| crystal | symmetry | case | method | remark | result | experiment |
|---|---|---|---|---|---|---|
| B2 GaCo | Pm3̄m, No. 221 | +2% biaxial strain parallel to (110) | SevenNet-0 (machine-learned potential) | - | energy relative to the unstrained structure 7.839 meV per atom; avg. in-plane stress (+ = tension) 4.909 GPa | - |
| Ge3Si | P-6m2 | -1% uniaxial strain along [0001] | LDA | - | cell volume per atom 21.0 A^3/atom | - |
| BVGe₂ | R3m, No. 160 | - | WC | not the ground state | near-Fermi-level density of states (DOS, window half-width ≈ 0.2 eV) 0.731 states/eV per atom; average vF 3.129 10⁵ m/s; spin polarization ratio near the Fermi energy 30.52 %; largest on-site spin moment 3.026 μ_B | - |
| Pb2BiVO6 | Pmm2 | - | PBEsol | - | calculated minimum direct band gap 1.064 eV | - |
| GaS | R-3m | - | r2SCAN+D3(BJ)-ATM | - | elastic tensor component C33 33.48 GPa; elastic tensor component C44 9.60 GPa | - |
| LuInAl2As4 | P4/mmm | - | r2SCAN | - | calculated band gap 0.00 eV | - |
| VTiO₄ | - | 2D slab | LDA (VWN) | - | near-Fermi-level density of states (DOS, window half-width ≈ 0.2 eV) 0.578 states/eV per atom; spin polarization ratio near the Fermi energy 98.40 %; largest on-site spin moment 0.815 μ_B | - |
| Pt₃Fe₂ | R3̄m, No. 166 | -1.5% biaxial strain parallel to (0001) | LDA | - | near-Fermi-level density of states (DOS, window half-width ≈ 0.2 eV) 1.215 states/eV per atom; spin polarization ratio near the Fermi energy -24.38 %; largest on-site spin moment 2.612 μ_B; avg. in-plane stress (+ = tension) -3.410 GPa | - |
| HgMg₂SeTe₂ | I4̄m2, No. 119 | +1.2% biaxial strain parallel to (001) | PBEsol | - | energy relative to the unstrained structure 0.956 meV per atom; avg. in-plane stress (+ = tension) 0.408 GPa | - |
| GaP | Pa-3 | - | LDA | - | calculated band gap 0.18 eV | GaP (phase not stated): band gap = 2.24 eV (indirect, approximate) |
| Al₅Ni | C2/m, No. 12 | - | PBE | - | cell volume per atom 15.0 A^3/atom | - |
| MoWP₂As₂ | Cm, No. 8 | -1% biaxial strain parallel to (100) | r2SCAN | - | near-Fermi-level density of states (DOS, window half-width ≈ 0.2 eV) 0.163 states/eV per atom; energy relative to the unstrained structure 3.665 meV per atom; avg. in-plane stress (+ = tension) -3.654 GPa | - |
| Al₄NiPt₃ | R3, No. 146 | -1.2% biaxial strain parallel to (0001) | PBEsol | - | energy relative to the unstrained structure 4.124 meV per atom; avg. in-plane stress (+ = tension) -3.965 GPa | - |
| SSnO₄ | Cmmm, No. 65 | - | PET-OMAD-S (machine-learned potential) | - | cell volume per atom 11.0 A^3/atom | SSnO4 (Pnma): volume = 13.87 Å³/atom (diffraction) |
| yttrium monotelluride | P6̄m2, No. 187 | +2.25% biaxial strain parallel to (0001) | PBE | without LO-TO splitting | top zone-centre optical mode 164 1/cm | - |
| ZnN2H4S | P21 | - | PBEsol | - | theoretical density 2.690 g cm⁻³; mean NN distance 1.326 Å; a-axis lattice constant 3.743 Å; lattice parameter b 6.125 Å; lattice parameter c 7.074 Å; ∠(a, c) of the conventional cell 99.64 degrees | - |
| Cr2BiBr2I | Pmm2 | - | HSE06 | doubtful: the k-mesh, or the interpolation on it, may be too coarse | magnetic moment per atom 1.07 μB/atom | - |
| CuAuF₂ | R3m, No. 160 | at p = 1.5 GPa | PBE | - | theoretical density 9.032 g cm⁻³; mean NN distance 2.056 Å; average distance from the F site to the atoms in its nearest-neighbour shell 2.123 Å | - |
| B2 TiZn | - | - | r2SCAN | - | bulk elastic modulus 126 GPa | - |
| rutile-type manganese(II) fluoride | - | - | PBEsol | - | theoretical density 3.938 g cm⁻³; mean NN distance 2.093 Å; a-axis lattice constant 4.878 Å; lattice parameter c 3.294 Å; avg. NN distance at the Mn site (6 neighbors) 2.120 Å | density = 3.98 g/cm³ (tetragonal, 298 K), a = 4.87, c = 3.3 Å (rutile) |
| SnGeSe₂ | R3̄m, No. 166 | - | PBEsol | doubtful: it includes the strain energy of another functional's geometry | heat of formation -0.36 eV atom⁻¹ | - |
| calcium lanthanum sulfide | I4̄2d, No. 122 | +2% biaxial strain parallel to (001) | SevenNet-0 (machine-learned potential) | - | energy relative to the unstrained structure 6.380 meV per atom; avg. in-plane stress (+ = tension) 2.086 GPa | - |
| hexagonal molybdenum phosphide | - | +1.6% [0001] uniaxial strain, lateral dimensions fixed | revPBE | - | near-Fermi-level density of states (DOS, window half-width ≈ 0.2 eV) 0.383 states/eV per atom; average vF 6.312 10⁵ m/s | - |
| ReNbS₂Se₂ | P6̄m2, No. 187 | ε_[11̄00] = +1%, uniaxial | r2SCAN+D3(BJ) | - | near-Fermi-level density of states (DOS, window half-width ≈ 0.2 eV) 0.667 states/eV per atom; energy relative to the unstrained structure 0.495 meV per atom; σ (uniaxial, tension positive) 0.909 GPa | - |
| Mn₂Sc₃Sb₃ | P6₃/mcm, No. 193 | - | PBE | - | heat of formation -0.46 eV atom⁻¹ | - |
| tetragonal barium titanate | P4mm, No. 99 | -1.5% biaxial strain parallel to (001) | GW (G0W0 from PBEsol) | - | calculated band gap 3.54 eV | unstrained BaTiO3 (perovskite, P4mm): band gap = 3.3 eV (approximate) |
| Al₆TaTi | P4/mmm, No. 123 | +1% biaxial strain in (001), no Poisson relaxation | EAM (force field) | - | energy relative to the unstrained structure 1.959 meV per atom; avg. in-plane stress (+ = tension) 1.793 GPa | - |
| GaAlS3 | R-3c | - | PBEsol | - | theoretical density 3.536 g cm⁻³; mean NN distance 2.258 Å; a-axis lattice constant 6.117 Å; lattice parameter c 16.77 Å; avg. NN distance at the S site (3 neighbors) 2.342 Å | - |
| ZrHf₃O₈ | Amm2, No. 38 | +0.75% biaxial strain parallel to (001) | PBE | - | effective mass of electrons 0.90 m0 | - |
| CoFe₄O₅ | I4/mmm, No. 139 | - | MACE-MPA-0 (machine-learned potential) | - | cell volume per atom 10.9 A^3/atom | - |
| Pb₂ScSbO₆ | P4/mmm, No. 123 | at p = 2 GPa | PBE | - | cell volume per atom 13.6 A^3/atom | - |
| Al₂YLaO₆ | I4̄2m, No. 121 | - | r2SCAN | - | calculated band gap 4.18 eV | - |